Computed values

Within RPBE, TiSiC2 in P63mc is found to have a m_e* of 0.38 m0.

Ge2SbGaTe5 in P3m1 (-4.5% biaxial strain in the (0001) plane, other dimensions held) was studied in r2SCAN meta-GGA (remark: doubtful), where its DOS near E_F (about ±0.2 eV) equals 0.315 states/eV per atom.

Nb3AsP2 in Cm (-1% biaxial strain in the (010) plane) was studied in GGA-PBEsol (remark: doubtful: the average over energy may be far from the value at the Fermi level itself, and can even change the other way), where its DOS near E_F (about ±0.4 eV) equals 0.268 states/eV per atom.

Measurements on Rb2WO4 (C2/m) find a = 12.841, b = 6.285, c = 7.854 Å (powder, diffraction cell quoted from ICSD 24905, on the paper's own axes). Rb2WO4 in C2/m was studied in GGA-PBEsol, where its lattice parameter along the a axis equals 12.77 Å, its cell parameter along the b axis equals 6.249 Å, its lattice constant c equals 7.822 Å, its D_calc equals 4.954 g/cm^3, its average nearest-neighbor distance ⟨d_NN⟩ equals 2.077 Å and its ∠(a, c) of the conventional cell equals 115.9 degrees.

Within PBE0@PBE, orthorhombic CaH2 is found to have a computed minimum vertical band gap of 5.737 eV.

SnSi4C5 in Imm2 was studied in GGA-PBEsol, where its m_e* equals 0.29 m0.

Ti3CuAl2 in P2/m was studied in PET-OMat-S (machine-learned potential), where its G_Hill equals 47.77 GPa, its Young's modulus E in the Hill approximation equals 125.3 GPa, its Poisson's ratio from the Hill-averaged bulk and shear moduli equals 0.311, its polycrystalline longitudinal sound velocity equals 6.117 km/s, its speed of sound (shear waves, polycrystal) equals 3.204 km/s and its elastic-constant Debye temperature T_D equals 427.7 K.

A nanosheet of SnSeS (+1.5% biaxial strain in its plane) was studied in RPBE, where its EA equals 5.31 eV.

rock-salt KF (at 10 GPa) was studied in rSCAN (remark: doubtful), where its harmonic average of the effective mass of holes over crystal directions equals 2.648 m0.

Experiment gives BaSnO3 (Pm-3m) a volume of 13.87 Å³/atom (diffraction). cubic perovskite BaSnO3 (started as Pm-3m) was studied in GGA-PBEsol, where its cell volume per atom equals 14.1 Å3/atom.

Within PET-OMat-S (machine-learned potential), In3GaAsSb3 in Pmm2 (+0.8% uniaxial strain along [010]) is found to have a strain energy E_s of 0.383 meV per atom and a uniaxial stress (+ tensile, − compressive) of 0.467 GPa.

Within rSCAN, TiNbCSi in R3m is found to have a DOS near E_F (about ±0.2 eV) of 0.585 states/eV per atom and an average electron speed at the Fermi level of 4.295 10⁵ m/s.

Within r2SCAN meta-GGA, Si2GeO6 in C2 is found to have a cell volume per atom of 12.9 Å3/atom.

Ce2ZrO6 in Immm (+1% biaxial strain in the (100) plane) was studied in GGA-PBE (remark: doubtful), where its harmonic average of the effective mass of holes over crystal directions equals 2.324 m0.

A nanosheet of CaCl2 was studied in DFT-LDA, where its harmonic average of the effective mass of holes over crystal directions equals 2.989 m0.

Within GGA-PBEsol, WTaAg2 in Imm2 (at 6 GPa) is found to have a d_max from Ag to its first coordination shell of 3.316 Å and a volume change of -3.309 %.